Calculations on a two-dimensional (2D) nanosheet of HfNbSe4 with DFT (PBE) yield a density of states N(E) averaged over approximately E_F ± 0.2 eV of 0.412 states/eV per atom.
With DFT (PBE), we obtain for tetragonal HfSiO4 (P-4m2) (at 20 GPa) (remark: doubtful) a calculated lowest direct bandgap of 2.550 eV.
Calculations on FePb3S4 (Cmmm) with DFT (PBEsol) yield a ρ of 7.391 g cm⁻³, a mean nearest-neighbour distance of 2.695 Å, a lattice parameter a of 8.018 Å, a unit-cell edge length b of 11.27 Å, a length of lattice vector c of 4.007 Å and a mean distance between the iron site and the 6 closest atoms of 2.597 Å.
Calculations on cubic SrLa (Pm-3m) with DFT (PBEsol) yield a formation energy from the elements of 0.24 eV/atom.
With r2SCAN+D3(BJ), we obtain for monoclinic ordered MoS0.5SeTe0.5 (P21/m) (-1.2% isotropic strain within the (001) plane) a mean atomic volume of 21.2 Å^3/atom.
Calculations on trigonal MgCdZnO3 (P3m1) with DFT (PBEsol) yield a lattice parameter a of 3.099 Å, a length of lattice vector c of 7.704 Å, a ρ of 6.481 g cm⁻³, a mean nearest-neighbour distance of 2.166 Å, a shortest Mg–neighbor distance in the first coordination shell of 2.123 Å and a longest Mg–X distance (X = first-shell neighbor) of 2.137 Å.
With DFT (PBEsol), we obtain for alpha-NaFeO2-type SrHfN2 (R-3m) a mean atomic volume of 14.0 Å^3/atom.
Calculations on willemite-II Si3N4 ((001)-plane biaxial strain: -1.5%, cell clamped out of plane) with DFT (PBEsol) yield a lowest q = 0 optical phonon frequency ν_opt (minus sign if imaginary) of 268.1 cm⁻¹ and a direction-averaged optical dielectric constant of 4.697. When unstrained Si3N4 (amorphous) is measured, the electronic permittivity is 4.2.
With PET-OMat-S (machine-learned potential), we obtain for rhombohedral BeCd3Hg3S7 (R3m) an incompressibility of 53 GPa.
With DFT-LDA, we obtain for cubic La2FeTiS6 (Fm-3m) a mean atomic volume of 18.3 Å^3/atom.
With DFT (PBE), we obtain for CaTiO2S (P4/mmm) a shear modulus (VRH average) of 72.18 GPa, a VRH-averaged elastic modulus E of 180.1 GPa, a C11 of 307.7 GPa, a C12 of 109.9 GPa and a C13 of 37.95 GPa.
With DFT (PBEsol), we obtain for tetragonal ordered KTa0.5Nb0.5O3 (P4/mmm) ((001)-plane biaxial strain: +2%, cell clamped out of plane) a mean nearest-neighbour distance of 2.179 Å, a shortest Nb–neighbor distance in the first coordination shell of 1.992 Å and a longest Nb–X distance (X = first-shell neighbor) of 2.034 Å.
Calculations on monoclinic HfPdTe4 (P2/m) with r2SCAN+rVV10 yield a lattice parameter a of 6.319 Å, a unit-cell edge length b of 4.017 Å, a length of lattice vector c of 6.722 Å, a ρ of 7.742 g cm⁻³, a mean nearest-neighbour distance of 2.768 Å and an angle between the a and c axes of the conventional cell of 91.45 degrees.
With MACE-MPA-0 (machine-learned potential), we obtain for orthorhombic BAlAsSb (Pmm2) a mean atomic volume of 20.4 Å^3/atom.
Calculations on monoclinic ordered W0.5Mo0.5S2 (Pm) (+0.5% isotropic strain within the (001) plane) with PBE+D3(BJ) yield a mean atomic volume of 17.4 Å^3/atom.
With DFT (PBE), we obtain for hexagonal Al2NP (P-6m2) a calculated lowest direct bandgap of 0.622 eV.
With MACE-MPA-0 (machine-learned potential), we obtain for Cr3Si (Fm-3m) a mean atomic volume of 11.4 Å^3/atom. Experimentally, Cr3Si (Pm-3n) has a volume of 11.81 Å³/atom (diffraction).
Calculations on beta′-AgZn (-0.5% [111] uniaxial strain) with PBEsol+SOC yield a density of states N(E) averaged over approximately E_F ± 0.2 eV of 0.249 states/eV per atom and a mean carrier speed at the Fermi energy of 13.94 10⁵ m/s.
Calculations on monoclinic PbCd3Se2Te2 (Cm) with DFT (PBEsol) yield a formation energy from the elements of -0.38 eV/atom.
Calculations on tetragonal Pb3Sc2O5F2 (I4/mmm) with DFT (PBEsol) (remark: doubtful) yield an orientationally averaged effective hole mass (harmonic average) of 0.815 m₀.
With PBE+U, we obtain for rhombohedral VAlO3 (R32) (remark: doubtful: the run may have ended in a false, metastable or unconverged electronic or spin state) a density of states N(E) averaged over approximately E_F ± 0.2 eV of 0.566 states/eV per atom, a spin polarisation of the electronic states near the Fermi level of 100 % and a highest spin moment of any atom of 1.964 μ_B.
With DFT (PBEsol), we obtain for orthorhombic Co2Ni3Si10 (Immm) (+3% [100] uniaxial strain, lateral dimensions fixed) (remark: doubtful: the average over energy may be far from the value at the Fermi level itself, and can even change the other way) a density of states N(E) averaged over approximately E_F ± 0.4 eV of 0.190 states/eV per atom.
With PET-OMat-S (machine-learned potential), we obtain for Hf4Ti3C3N4 (I4mm) an incompressibility of 247 GPa.
With DFT (PBEsol), we obtain for tetragonal ordered Hf0.5Ti0.5O2 (I-4m2) a lattice parameter a of 3.885 Å, a length of lattice vector c of 10.04 Å, a ρ of 6.364 g cm⁻³, a mean nearest-neighbour distance of 1.978 Å, a shortest Hf–neighbor distance in the first coordination shell of 2.017 Å and a longest Hf–X distance (X = first-shell neighbor) of 2.142 Å. When Hf0.5Ti0.5O2 (Pbcn) is measured, the density is 7.21 g/cm³.